Computed values

When a neutral In antisite on the Zr site in Zr4Au3In (P4/mmm, tetragonal) (supercell of 32 atoms) is calculated with r2SCAN meta-GGA, the mean outward shift of the defect site's first shell of neighbours is 0.021 Å and the largest shift of a host atom is 0.127 Å.

When Os2AlInO8 (P-1, triclinic) is calculated with SCAN+rVV10, the density of states within about 0.4 eV of the Fermi level is 0.247 states/eV per atom, the spin polarisation near the Fermi level is -0.39 % and the largest spin moment on one atom is 0.959 μB.

When a sheet of InGaSeTe is calculated with r²SCAN+rVV10 (remark: doubtful), the ionization energy is 5.2 eV.

We ran HSE06 hybrid DFT on hexagonal perovskite Ba5Nb4O15 and found that its formation energy is -3.0 eV/atom.

When MgHfAgZn (F-43m) is calculated with DFT-LDA, the calculated band gap is 0.0 eV.

When the (11-20) surface of In5NP4 (R3m) (8.1 Å film) is calculated with vdW-DF3-opt2, the calculated smallest direct gap is 0.805 eV.

We ran GGA-PBEsol on a (110)-oriented film of Fe3PtNi2 (ca. 7 Å thick, in the ordered crystal's own setting, outermost Fe sites occupied by W) and found that its calculated band gap is 0.0 eV.

When Sr-site Zr in Sr2NiZn2P3 (P63/mmc, hexagonal) (1 of 12 replaced) is calculated with DFT-LDA (remark: doubtful), the net spin moment of the cell is 0.001 μB and the largest spin moment on one atom is 0.001 μB.

We ran GGA-PBEsol on LaAg2Zn (R-3m, rhombohedral) and found that its elastic constant C13 is 50.34 GPa, its elastic constant C33 is 82.09 GPa, its elastic constant C44 is 25.35 GPa, its Poisson's ratio (Hill average) is 0.340, its longitudinal speed of sound in a polycrystal is 3.609 km/s and its transverse speed of sound in a polycrystal is 1.778 km/s.

We ran mBJ on V substituting for Sn in SnSiO4 (Cmmm) (1 in 4) and found that its calculated widest gap near the Fermi level is 2.480 eV and its calculated gap between filled and empty levels is 2.480 eV.

When La substituting for Sr in SrY3Zn4 (P4/mmm) (1 in 4) is calculated with r²SCAN+SOC, the density of states within about 0.4 eV of the Fermi level is 0.742 states/eV per atom.

We ran GGA-PBEsol on Hg substituting for In (next to 4 As) in In6As5Sb (C2) (1 in 24) and found that its lattice constant a is 6.171 Å, its lattice constant b is 18.43 Å, its lattice constant c is 6.158 Å, its mean distance from the doped site to its 4 nearest neighbours is 2.630 Å and its change in volume per atom is -0.158 %.

When Zr6IrCu5 (Cmmm, orthorhombic) is calculated with HSE06 hybrid DFT, the density of states within about 0.4 eV of the Fermi level is 0.743 states/eV per atom.

When Ru2GeSi (P21) is calculated with HSE06 hybrid DFT, the calculated smallest direct gap is 0.778 eV. Measurements on RuSi0.5Ge0.5 (alloy, P213) find a band gap of 0.2 eV (electrical transport).

We ran PBEsol+D3(BJ) on the (10-10) surface of Cs3F2Cl (P-3m1) (11.4 Å film) (remark: doubtful: it includes the strain energy of another functional's geometry) and found that its surface energy is 0.5 J/m2.

We ran HSE06 hybrid DFT on the Mn2Pt6Ni(001) surface (Fmmm, orthorhombic) (17.4 Å thick film) (remark: not the ground state) and found that its net magnetic moment is 1.2 μB/atom.